Calculated properties

Within r2SCAN, CoFe6Ge (space group R-3m) is found to have a magnetic moment per atom of 2.21 μ_B/atom.

Te24O49 (space group P1) was studied in r²SCAN+rVV10, where its ΔEf equals -1.09 eV/atom.

Within HSE06, VAg2KO4 (space group C2/c) is found to have a theoretical minimum direct energy gap of 3.25 eV.

Within r2SCAN, GeS2 (germanium disulfide) (space group I-42d) is found to have a ΔEf of -0.39 eV/atom. In the lab, GeS2 (P21/c) shows a formation enthalpy of -125 kJ/mol (at 298 K, by fluorine bomb calorimetry).

Within RPBE, a (001)-oriented surface of CuW4Zr (space group P4/nmm) (slab: large) is found to have a RPBE-calculated hydrogen adsorption energy ΔE_H* of -0.62 eV, a RPBE-calculated nitrogen adsorption energy ΔE_N* of -3.14 eV and a ΔE_H* − ΔE_N* (RPBE) of 2.52 eV.

Within r2SCAN, Sr3V2O8 (strontium orthovanadate) (space group R-3) is found to have a ΔEf of -3.13 eV/atom.

Within r²SCAN+U, MnBa2O3 (space group Pnma) is found to have a bulk modulus of 78 GPa.

A (100)-oriented surface of Re2Mo2O13 (space group Cmc21) was studied in r²SCAN+rVV10, where its IE (semilocal DFT) equals 9.14 eV and its χ (semilocal DFT) equals 6.81 eV.

Within r2SCAN, a (10-1)-oriented surface of WCaN2 (space group P21/m) is found to have a work function φ of 2.52 eV.

Within HSE06+D3, PbI2 (space group P63/mmc) is found to have a V/N of 39.8 A^3/atom. As measured, PbI2 (R-3m) has a volume of 41.84 Å³/atom (diffraction).

Within r2SCAN, the (100) surface of RbLiCuAlSnS5 (space group P2221) is found to have a specific surface energy of 0.36 J/m².

Within r2SCAN, BeSiO3 (space group Cc) is found to have a ΔEf of -2.92 eV/atom.

Within r2SCAN, Al2BeGe2O8 (space group I41/acd) is found to have a hole self-trapping energy of 0.73 eV and a single-particle level of the hole polaron measured from the VBM of 2.20 eV.

Within r2SCAN, CsBaCa2SiAs (space group P4/nmm) is found to have a magnetic moment per atom of 0.00 μ_B/atom.

BaV2O8Se (space group Pnma) was studied in r2SCAN, where its V/N equals 14.2 A^3/atom. As measured, it has a volume of 14.02 Å³/atom (296 K, diffraction).

Cd2Hf3O8 (space group C2/m) was studied in r2SCAN, where its crystal density equals 8.14 g cm⁻³ and its energy of cohesion equals 6.30 eV/atom.

In2Ca9O12 (space group Cmcm) was studied in r2SCAN, where its bulk modulus equals 122 GPa.

GdSAt (space group Pmmn) was studied in r²SCAN+rVV10, where its shear modulus equals 13 GPa and its E-modulus equals 33 GPa.

A (001)-oriented surface of Sn2Zr9C6Sb2 (space group P2/m) was studied in r2SCAN, where its specific surface energy equals 0.13 J/m².

Within r2SCAN, Ru2Sc (space group Fd-3m) (remark: the magnetic order is undecided) is found to have a largest site-resolved magnetic moment of 0.20 μ_B, a μ_0M_s of 0.07 T, a Fermi-level spin polarization magnitude of 39 % and an E(lowest non-FM order) − E(FM) of 2 meV per magnetic atom.

Sc3Ni2Si2I (space group P63/mmc) was studied in r2SCAN, where its magnetic moment per atom equals 0.00 μ_B/atom.

Within r2SCAN, a (10-10)-oriented surface of Rh3Co (space group P63/mmc) is found to have a specific surface energy of 2.26 J/m².

Within r²SCAN+rVV10, a (001)-oriented surface of SnBa3O (space group Imma) is found to have a work function φ of 1.74 eV.

TlAl3B4O12 (space group C2/c) was studied in r²SCAN+rVV10, where its ΔEf equals -2.72 eV/atom.